{"formula": "Ga2AsP", "sg": "P-4m2", "case": "3 + 3 superlattice", "xc": "GFN1-xTB (tight binding)", "volume [Å³/atom]": 23.2}
{"formula": "Ti", "sg": "P6/mmm", "case": "-0.75% uniaxial strain along [0001]", "xc": "optB88-vdW", "volume [Å³/atom]": 16.7, "lab value": "unstrained Ti (P63/mmc): volume = 17.66 Å³/atom (diffraction)"}
{"formula": "BeZnCd₄S₆", "sg": "#8", "xc": "DFT-r2SCAN", "volume [Å³/atom]": 22.1}
{"formula": "CdCN2", "sg": "R-3m", "case": "+0.75% uniaxial strain along [11-20]", "xc": "r2SCAN+rVV10", "volume [Å³/atom]": 13.1, "lab value": "unstrained CdCN2 (R-3m): volume = 13.10 Å³/atom (diffraction)"}
{"formula": "CdZn₃Te₄", "sg": "#25", "xc": "DFT-r2SCAN", "volume [Å³/atom]": 30.1}
{"formula": "MgMo₂S₄", "sg": "#227", "xc": "PET-MAD-S 1.6 (machine-learned potential)", "volume [Å³/atom]": 18.8}
{"formula": "ScSbNi₂O₆", "sg": "#146", "case": "(112̄0) in-plane biaxial strain of -1%", "xc": "DFT-PBEsol", "remark": "not the ground state", "volume [Å³/atom]": 10.6}
{"formula": "MnFe2Rh", "sg": "I4/mmm", "xc": "DFT-PBEsol", "remark": "doubtful", "volume [Å³/atom]": 11.8}
{"formula": "La₂PdCu", "sg": "#38", "xc": "r2SCAN+rVV10", "volume [Å³/atom]": 25.0}
{"formula": "Cs₂ThSnS₄", "sg": "#10", "xc": "DFT-r2SCAN", "volume [Å³/atom]": 31.8}
{"formula": "CuHg₂GaSe₄", "sg": "#121", "xc": "rSCAN", "volume [Å³/atom]": 25.6}
{"formula": "Nb2RuMo4", "sg": "R3m", "xc": "SevenNet-l3i5 (machine-learned potential)", "volume [Å³/atom]": 16.2}